DFT results

Ta2C in Pbcn by SevenNet-l3i5 (machine-learned potential) -> average volume per atom 14 A^3/atom [lab value: Ta2C (P-3m1): volume 13.77 Å³/atom (293 K, diffraction)]